Calculated properties

| crystal | symmetry | functional | result | experiment |
|---|---|---|---|---|
| Ga2Y | P6/mmm, No. 191 | r2SCAN0 | V/N 21 Å³ per atom | volume 21.10 Å³/atom (diffraction) |
| tetragonal sodium borohydride | P42/nmc, No. 137 | PBE | V/N 9 Å³ per atom | - |
| YAlO3 | Pnma | r2SCAN+rVV10 | unit-cell edge length a 5.310 Å; unit-cell parameter b 7.362 Å; lattice constant c 5.171 Å | a = 3.68 Å (perovskite, pseudocubic one-formula cell, on the paper's own axes) |
| spinel V2CuS4 | - | rev-vdW-DF2 | formation energy from the elements -0.8 eV per atom | - |